Calculated properties

CuS (space group P42/mmc, #131)
functional: DFT-PBEsol
density of states within about 0.2 eV of the Fermi level: 0.371 states/eV per atom
mean Fermi velocity: 6.516 10⁵ m/s

ZrMoS4 (space group P-6m2)
functional: PBE+D3(BJ)
remark: doubtful
density of states within about 0.2 eV of the Fermi level: 0.172 states/eV per atom

AgCuAl3 (space group Cm, #8), +2.4% [100] uniaxial strain
functional: DFT-r2SCAN
density of states within about 0.2 eV of the Fermi level: 0.310 states/eV per atom
energy relative to the unstrained cell: 2.186 meV/atom
uniaxial stress, positive in tension: 1.386 GPa

TaC (space group P63/mmc)
functional: PET-OMat-S (machine-learned potential)
volume: 13 Å³/atom
experiment: TaC (Fm-3m): volume 11.04 Å³/atom (diffraction)

AuAg2Cu2In7 (space group P2, #3), (001) biaxial strain, ε = -1%
functional: DFT-r2SCAN
lattice constant a: 5.313 Å
lattice constant b: 9.511 Å
lattice constant c: 5.420 Å
density: 9.125 g/cm³
mean distance to the nearest neighbour: 2.781 Å
shortest distance from Au to its first shell of neighbours: 2.805 Å

cubic perovskite AgNbO3
functional: revPBE
remark: without LO-TO splitting
highest zone-center phonon frequency: 453 cm-1

RbLi2CaSe4 (space group I4mm, #107)
functional: PET-OMat-S (machine-learned potential)
elastic constant C44: 12.70 GPa

CaMn3V4O12 (space group Cm)
functional: PBE+U
formation energy: -2.5 eV/atom

skutterudite IrAs3
functional: WC
remark: doubtful: the gap is so narrow that the bands may be crossed or inverted
theoretical smallest direct gap: 0.097 eV

cubic perovskite RbMnF3 (space group Pm-3m), on the lattice of KMnF3
functional: DFT-PBEsol
mean distance to the nearest neighbour: 2.253 Å
mean distance from the Rb site to its 12 nearest neighbours: 2.942 Å

BaZn2P2 (space group I4/mmm, #139)
functional: RPBE
remark: doubtful
density of states within about 0.2 eV of the Fermi level: 0.032 states/eV per atom

Ga3P2N (space group Cmc21), +2.4% uniaxial strain along [001]
functional: MACE-MPA-0 (machine-learned potential)
volume: 18 Å³/atom

MoAsBr (space group R3m, #160), at 0.5 gigapascals
functional: r2SCAN+rVV10
remark: without LO-TO splitting
highest zone-center phonon frequency: 316 cm-1

C15 TaV2, (001) biaxial strain, ε = -1.5%
functional: DFT-PBEsol
theoretical band gap: 0.0 eV
experiment: unstrained TaV2 (C-15, Fd-3m): band gap 0 eV (a metal, no gap)

Ti3Mo2Cu5 (space group P3m1)
functional: LDA+SOC
density of states within about 0.2 eV of the Fermi level: 0.985 states/eV per atom

SiGe (space group Cm, #8), (001) biaxial strain, ε = +3%
functional: DFT-PBE
remark: doubtful: the gap is so narrow that the bands may be crossed or inverted
theoretical smallest direct gap: 0.253 eV

ZrC (space group P63mc, #186)
functional: DFT-PBEsol
formation energy: -0.3 eV/atom
experiment: ZrC (Fm-3m): formation enthalpy -48.5 kcal/mol (298 K)

cubic LaTiO3
functional: DFT-PBEsol
density of states within about 0.2 eV of the Fermi level: 0.395 states/eV per atom

PtOTe (space group P3m1, #156)
functional: rev-vdW-DF2
volume: 17 Å³/atom

CdTe, -2.4% [110] uniaxial strain
functional: DFT-r2SCAN
theoretical band gap: 1.1 eV
experiment: unstrained CdTe (F-43m): band gap 1.45 eV (298 K)

monoclinic InGaO3 (space group C2/m, #12), (001) biaxial strain, ε = -0.8%
functional: DFT (LDA)
theoretical smallest direct gap: 1.630 eV
experiment: unstrained InGaO3 (β-Ga2O3 type, C2/m): band gap 3.3 eV (approximate)

TiTaC2 (space group Pmmn, #59), +1.6% [100] uniaxial strain
functional: DFT-PBEsol
volume: 11 Å³/atom

In2AsSb (space group P-4m2, #115), at 4.5 gigapascals
functional: SevenNet-l3i5 (machine-learned potential)
remark: without LO-TO splitting
highest zone-center phonon frequency: 204 cm-1

Bi3Sb5 (space group R3m, #160)
functional: MACE-MPA-0 (machine-learned potential)
bulk modulus: 33 GPa